First-principles data

Task: estimate the r2SCAN meta-GGA result for zavaritskite (BiOF).
Answer: mean atomic volume 14 Å3/atom
Experimentally, it has a volume of 14.57 Å³/atom (diffraction).